compound  symmetry  system  theory  remark  result  lab value
spinel MgV₂O₄  Fd3̄m, cubic  -  mBEEF  not the ground state  density of states within about 0.4 eV of the Fermi level 0.524 states/eV per atom; spin polarisation near the Fermi level 100 %; largest spin moment on one atom 1.924 μB  ordered moment 0.47 μB (for V, the component along c, at a low temperature, by neutron diffraction, on a single crystal)
Mg₂Pt₅Au  Pbam, orthorhombic  neutral point defect V_Au, simulation box of 32 atoms  SCAN+rVV10  -  density of states within about 0.4 eV of the Fermi level 0.691 states/eV per atom  -